Within DFT-r2SCAN, orthorhombic Ni₂Pr₂Li [Immm] is found to have a bulk modulus B_0 of 51 GPa. cubic Si₃As₄O₁₂ [I4̄3d] was studied in DFT-r2SCAN, where its bulk modulus B_0 equals 24 GPa. Zn4SeS3 [P3m1] was studied in r²SCAN+rVV10, where its bulk modulus B_0 equals 77 GPa. Within DFT-r2SCAN, monoclinic Na₂Ca₄O₁₀ [P2₁/c] is found to have a bulk modulus B_0 of 80 GPa. Within r²SCAN+rVV10, monoclinic Nd₄TeSe₅ [P2₁/m] is found to have a bulk modulus B_0 of 68 GPa. Within r²SCAN+rVV10, LiSr4SbS3 [P63/mmc] is found to have a bulk modulus B_0 of 47 GPa. Within r²SCAN+rVV10, rhombohedral MgK₄I₆ [R3̄c] is found to have a bulk modulus B_0 of 15 GPa. Within DFT-PBEsol, triclinic Al₂BeC₂ [P1] is found to have a bulk modulus B_0 of 171 GPa. Within DFT-r2SCAN, rhombohedral Cd₄SeS₃ [R3̄m] is found to have a bulk modulus B_0 of 79 GPa. Within DFT-r2SCAN, tetragonal Zn₃Hg₂GeP₂Se₄ [P4̄m2] is found to have a bulk modulus B_0 of 64 GPa. orthorhombic Ga₂Mo [Fddd] was studied in r²SCAN+rVV10, where its bulk modulus B_0 equals 166 GPa. triclinic Pd₄Sb [P1̄] was studied in DFT-r2SCAN, where its bulk modulus B_0 equals 147 GPa. rhombohedral Al₁₂Mn₅Eu₂ [R3̄m] was studied in DFT-r2SCAN, where its bulk modulus B_0 equals 81 GPa. orthorhombic Pb₂InCu [Cmcm] was studied in DFT-r2SCAN, where its bulk modulus B_0 equals 50 GPa. PrNiSn3 [Cmmm] was studied in DFT-r2SCAN, where its bulk modulus B_0 equals 80 GPa. Within r²SCAN+D4, tetragonal Sc₃SeS [P4/nmm] is found to have a bulk modulus B_0 of 81 GPa. KCuHfS3 [Cmcm] was studied in r²SCAN+rVV10, where its bulk modulus B_0 equals 49 GPa. triclinic Zr₁₆Hf₄O₃₇S [P1] was studied in DFT-r2SCAN, where its bulk modulus B_0 equals 166 GPa. tetragonal barium zirconate (BaZrO₃) [I4/mcm] was studied in DFT-r2SCAN, where its bulk modulus B_0 equals 161 GPa. Within r²SCAN+U, orthorhombic magnesium metavanadate (MgV₂O₆) [Pbca] is found to have a bulk modulus B_0 of 62 GPa. monoclinic Sr₃GeSi₂O₉ [C2/c] was studied in r²SCAN+rVV10, where its bulk modulus B_0 equals 80 GPa. Within DFT-r2SCAN, orthorhombic WTiB₂ [Cmcm] is found to have a bulk modulus B_0 of 292 GPa. Within DFT-r2SCAN, hexagonal manganese mononitride (MnN) [P6₃/mmc] is found to have a bulk modulus B_0 of 197 GPa. In the lab, MnN (I4/mmm) shows a bulk modulus of 173 GPa (powder, X-ray diffraction in a diamond anvil cell). monoclinic RuNaRb₂Br₆ [C2/m] was studied in r²SCAN+rVV10, where its bulk modulus B_0 equals 15 GPa. tetragonal AlBe₂AgTe₄ [I4̄2m] was studied in r²SCAN+rVV10, where its bulk modulus B_0 equals 56 GPa. TlTc2O8 [P-1] was studied in r²SCAN+rVV10, where its bulk modulus B_0 equals 16 GPa. Within r²SCAN+rVV10, monoclinic potassium trivanadate (KV₃O₈) [P2₁/m] is found to have a bulk modulus B_0 of 39 GPa. Within DFT-r2SCAN, tetragonal TaScCN [P4/nmm] is found to have a bulk modulus B_0 of 270 GPa. CrVN2 [P63/mmc] was studied in DFT-r2SCAN, where its bulk modulus B_0 equals 296 GPa. tetragonal NiCu₃Te₄ [I4̄2m] was studied in r²SCAN+rVV10, where its bulk modulus B_0 equals 69 GPa. Within r²SCAN+rVV10, monoclinic Be₃CdS₄ [P2₁] is found to have a bulk modulus B_0 of 88 GPa. monoclinic Ga₂Hf₆Y₄N₅ [C2/m] was studied in DFT-PBEsol, where its bulk modulus B_0 equals 147 GPa.